Computed values

## fcc Pt
r²SCAN results
atomic volume: 15.3 A^3/atom
measured: volume = 15.09 Å³/atom (diffraction)

## hafnium titanium oxide Hf2TiO6 (P-1, no. 2)
r²SCAN results
atomic volume: 13.2 A^3/atom

## tungsten silicide W2Si3 (I4/mmm, no. 139)
r²SCAN results
atomic volume: 13.7 A^3/atom

## iron niobium oxide FeNbO4 (I4_1md, no. 109)
r²SCAN+U results
atomic volume: 11.2 A^3/atom
measured: FeNbO4 (P2/c): volume = 10.82 Å³/atom (diffraction)